First-principles data

Within r2SCAN+U with independent particles and r2SCAN+U's gap, Ta2V4O9 (No. 165) is found to have a polarization-dependent absorption edge shift of 0.05 eV, an IPA optical dielectric constant of 6.57, an α at λ = 589 nm of 22.21 per μm and a photovoltaic efficiency limit for an absorber thickness of 50 nm of 21.4 %.
TiVO3 (No. 148) (gap: HSE06, wavelength: 589, thickness: 500) was studied in r2SCAN+U with independent particles and HSE06's gap, where its polarization-dependent absorption edge shift equals 0.00 eV, its α at λ = 589 nm equals 51.10 per μm, its photovoltaic efficiency limit for an absorber thickness of 500 nm equals 19.8 % and its IPA optical dielectric constant equals 7.81.
titanium(III) oxide (Ti2O3) (No. 61) was studied in r2SCAN+U with independent particles and r2SCAN+U's gap, where its polarization-dependent absorption edge shift equals 0.04 eV, its IPA optical dielectric constant equals 6.67, its α at λ = 589 nm equals 16.44 per μm and its photovoltaic efficiency limit for an absorber thickness of 30 nm equals 15.3 %. In the lab, Ti2O3 (R-3c) shows an electronic permittivity of 27.7 (along c, IR reflectance oscillator fit).
MgSiTe5 (No. 82) was studied in r2SCAN+rVV10 with independent particles and HSE06's gap, where its polarization-dependent absorption edge shift equals 0.23 eV, its IPA optical dielectric constant equals 12.15, its photovoltaic efficiency limit for an absorber thickness of 500 nm equals 25.2 % and its α at λ = 589 nm equals 15.68 per μm.
Ra2CuO3 (No. 71) was studied in r2SCAN+U with independent particles and r2SCAN+U's gap, where its polarization-dependent absorption edge shift equals 1.16 eV, its IPA optical dielectric constant equals 6.09 and its α at λ = 589 nm equals 6.87 per μm.
Within r2SCAN with independent particles and r2SCAN's gap, rutile (titanium dioxide) (gap: own, wavelength: 589, thickness: 500) is found to have a polarization-dependent absorption edge shift of 0.02 eV, an α at λ = 589 nm of 0.00 per μm, a photovoltaic efficiency limit for an absorber thickness of 500 nm of 7.6 % and an IPA optical dielectric constant of 7.00. When it is measured, the electronic permittivity is 7 (rutile).
Mg2TaCu3As4 (No. 111) (gap: HSE06, wavelength: 589, thickness: 500) was studied in r2SCAN with independent particles and HSE06's gap, where its polarization-dependent absorption edge shift equals 0.09 eV, its α at λ = 589 nm equals 1.96 per μm, its photovoltaic efficiency limit for an absorber thickness of 500 nm equals 12.7 % and its IPA optical dielectric constant equals 9.93.
Ba2AuO3 (No. 12) was studied in r2SCAN with independent particles and HSE06's gap, where its polarization-dependent absorption edge shift equals 0.49 eV, its IPA optical dielectric constant equals 5.22, its photovoltaic efficiency limit for an absorber thickness of 500 nm equals 5.4 % and its α at λ = 589 nm equals 0.00 per μm.
Within r2SCAN+rVV10 with independent particles and HSE06's gap, Zn3Si4H4Br6 (No. 164) is found to have a polarization-dependent absorption edge shift of 1.23 eV, an IPA optical dielectric constant of 4.68, a photovoltaic efficiency limit for an absorber thickness of 500 nm of 1.8 % and an α at λ = 589 nm of 0.00 per μm.
lithium metaborate (LiBO2) (No. 166) (gap: HSE06, wavelength: 589, thickness: 500) was studied in r2SCAN with independent particles and HSE06's gap, where its polarization-dependent absorption edge shift equals 0.87 eV, its α at λ = 589 nm equals 0.00 per μm, its photovoltaic efficiency limit for an absorber thickness of 500 nm equals 0.0 %, its IPA optical dielectric constant equals 2.50 and its Abbe number equals 64.0.
Within r2SCAN with independent particles and HSE06's gap, Ba2CaMg2As2F4 (No. 139) (gap: HSE06, wavelength: 193, thickness: 500) is found to have a polarization-dependent absorption edge shift of 0.25 eV, an α at λ = 193 nm of 118.04 per μm, a photovoltaic efficiency limit for an absorber thickness of 500 nm of 3.4 % and an IPA optical dielectric constant of 5.09.
Within r2SCAN+U with independent particles and r2SCAN+U's gap, La2FeMoO6 (No. 14) is found to have a polarization-dependent absorption edge shift of 0.08 eV, an IPA optical dielectric constant of 6.02, an α at λ = 589 nm of 17.64 per μm and a photovoltaic efficiency limit for an absorber thickness of 30 nm of 11.1 %.
Ga2GeTe (No. 122) (gap: HSE06, wavelength: 1550, thickness: 500) was studied in r2SCAN with independent particles and HSE06's gap, where its polarization-dependent absorption edge shift equals 0.10 eV, its α at λ = 1550 nm equals 0.00 per μm, its photovoltaic efficiency limit for an absorber thickness of 500 nm equals 29.1 % and its IPA optical dielectric constant equals 12.45.
Within r2SCAN+U with independent particles and r2SCAN+U's gap, Fe6O7 (No. 14) (gap: own, wavelength: 589, thickness: 30) is found to have a polarization-dependent absorption edge shift of 0.32 eV, an α at λ = 589 nm of 0.85 per μm, a photovoltaic efficiency limit for an absorber thickness of 30 nm of 7.6 % and an IPA optical dielectric constant of 6.14.
Mg3Te2I2 (No. 164) was studied in r2SCAN+rVV10 with independent particles and HSE06's gap, where its polarization-dependent absorption edge shift equals 0.33 eV, its IPA optical dielectric constant equals 5.93, its photovoltaic efficiency limit for an absorber thickness of 500 nm equals 1.4 % and its α at λ = 589 nm equals 0.00 per μm.
Within r2SCAN+U with independent particles and r2SCAN+U's gap, NaYVWO6 (No. 4) (gap: own, wavelength: 589, thickness: 30) is found to have a polarization-dependent absorption edge shift of 0.10 eV, an α at λ = 589 nm of 28.14 per μm, a photovoltaic efficiency limit for an absorber thickness of 30 nm of 14.3 % and an IPA optical dielectric constant of 7.24.
KUS3 (No. 62) was studied in r2SCAN with independent particles and HSE06's gap, where its polarization-dependent absorption edge shift equals 0.05 eV, its IPA optical dielectric constant equals 7.55, its photovoltaic efficiency limit for an absorber thickness of 30 nm equals 19.6 % and its α at λ = 589 nm equals 29.84 per μm.
alpha-ferric oxide (gap: own, wavelength: 193, thickness: 500) was studied in r2SCAN+U with independent particles and r2SCAN+U's gap, where its polarization-dependent absorption edge shift equals 0.01 eV, its α at λ = 193 nm equals 103.93 per μm, its photovoltaic efficiency limit for an absorber thickness of 500 nm equals 12.7 % and its IPA optical dielectric constant equals 6.39. In the lab, it shows an electronic permittivity of 6.7 (single crystal, along c, infrared reflectivity).
NaMgGeTe3 (No. 162) (gap: HSE06, wavelength: 248, thickness: 500) was studied in r2SCAN with independent particles and HSE06's gap, where its polarization-dependent absorption edge shift equals 0.10 eV, its α at λ = 248 nm equals 71.34 per μm, its photovoltaic efficiency limit for an absorber thickness of 500 nm equals 14.0 % and its IPA optical dielectric constant equals 7.33.
Ga4As4H4IBr3 (No. 6) was studied in r2SCAN+rVV10 with independent particles and HSE06's gap, where its polarization-dependent absorption edge shift equals 2.04 eV, its IPA optical dielectric constant equals 5.75, its photovoltaic efficiency limit for an absorber thickness of 500 nm equals 23.8 % and its α at λ = 589 nm equals 3.59 per μm.
FeGaRh2O6 (No. 7) was studied in r2SCAN+U with independent particles and r2SCAN+U's gap, where its polarization-dependent absorption edge shift equals 0.03 eV, its IPA optical dielectric constant equals 9.18, its α at λ = 589 nm equals 18.93 per μm and its photovoltaic efficiency limit for an absorber thickness of 50 nm equals 19.2 %.
Within r2SCAN+rVV10 with independent particles and HSE06's gap, Li3Cu3SeS2 (No. 63) is found to have a polarization-dependent absorption edge shift of 1.74 eV, an IPA optical dielectric constant of 6.90, a photovoltaic efficiency limit for an absorber thickness of 500 nm of 22.0 % and an α at λ = 589 nm of 2.56 per μm.
Within r2SCAN+U with independent particles and r2SCAN+U's gap, tetratitanium heptoxide (Ti4O7) (No. 1) (gap: own, wavelength: 589, thickness: 30) is found to have a polarization-dependent absorption edge shift of 0.02 eV, an α at λ = 589 nm of 6.19 per μm, a photovoltaic efficiency limit for an absorber thickness of 30 nm of 9.2 % and an IPA optical dielectric constant of 9.17.
YAu8Sc7S16 (No. 6) (gap: HSE06, wavelength: 589, thickness: 500) was studied in r2SCAN with independent particles and HSE06's gap, where its polarization-dependent absorption edge shift equals 0.31 eV, its α at λ = 589 nm equals 0.00 per μm, its photovoltaic efficiency limit for an absorber thickness of 500 nm equals 8.5 % and its IPA optical dielectric constant equals 7.66.
Within r2SCAN with independent particles and r2SCANh's gap, NdWN3 (No. 33) (gap: own, wavelength: 1550, thickness: 500) is found to have a polarization-dependent absorption edge shift of 0.13 eV, an α at λ = 1550 nm of 0.00 per μm, a photovoltaic efficiency limit for an absorber thickness of 500 nm of 17.1 % and an IPA optical dielectric constant of 10.54.
chalcopyrite ZnSiSb2 (gap: own, wavelength: 589, thickness: 500) was studied in r2SCAN with independent particles and r2SCANh's gap, where its polarization-dependent absorption edge shift equals 0.10 eV, its α at λ = 589 nm equals 9.22 per μm, its photovoltaic efficiency limit for an absorber thickness of 500 nm equals 23.3 % and its IPA optical dielectric constant equals 12.69.
DyCuO3 (No. 62) was studied in r2SCAN+U with independent particles and r2SCAN+U's gap, where its polarization-dependent absorption edge shift equals 0.07 eV, its IPA optical dielectric constant equals 11.18, its α at λ = 589 nm equals 49.22 per μm and its photovoltaic efficiency limit for an absorber thickness of 30 nm equals 23.6 %.
tungsten disulfide (WS2) (No. 190) was studied in r2SCAN with independent particles and HSE06's gap, where its polarization-dependent absorption edge shift equals 0.62 eV, its IPA optical dielectric constant equals 10.70, its photovoltaic efficiency limit for an absorber thickness of 500 nm equals 6.8 % and its α at λ = 589 nm equals 0.00 per μm. In the lab, WS2 (3R, R3m) shows an electronic permittivity of 6.8 (along c, from reflectance at 0.83 um, at liquid-nitrogen temperature).
RbAu (Fm-3m) was studied in r2SCAN with independent particles and HSE06's gap, where its polarization-dependent absorption edge shift equals 0.00 eV, its IPA optical dielectric constant equals 4.47, its photovoltaic efficiency limit for an absorber thickness of 500 nm equals 9.8 % and its α at λ = 589 nm equals 0.00 per μm.
Within r2SCAN with independent particles and B3LYP's gap, Li2ZnAl2(CN2)5 (No. 21) (gap: own, wavelength: 266, thickness: 500) is found to have a polarization-dependent absorption edge shift of 0.16 eV, an α at λ = 266 nm of 0.00 per μm, a photovoltaic efficiency limit for an absorber thickness of 500 nm of 0.0 %, an IPA optical dielectric constant of 3.00 and an Abbe number of 41.1.
cupric oxide (CuO) (No. 57) was studied in r2SCAN+U with independent particles and r2SCAN+U's gap, where its polarization-dependent absorption edge shift equals 0.06 eV, its IPA optical dielectric constant equals 7.27, its α at λ = 589 nm equals 10.58 per μm and its photovoltaic efficiency limit for an absorber thickness of 30 nm equals 14.0 %. Experimentally, CuO (C2/c) has an electronic permittivity of 6.45 (polycrystal, ellipsometry).
barium iodate (Ba(IO3)2) (No. 15) (gap: HSE06, wavelength: 589, thickness: 500) was studied in r2SCAN+rVV10 with independent particles and HSE06's gap, where its polarization-dependent absorption edge shift equals 0.23 eV, its α at λ = 589 nm equals 0.00 per μm, its photovoltaic efficiency limit for an absorber thickness of 500 nm equals 0.0 %, its IPA optical dielectric constant equals 3.62 and its Abbe number equals 29.5.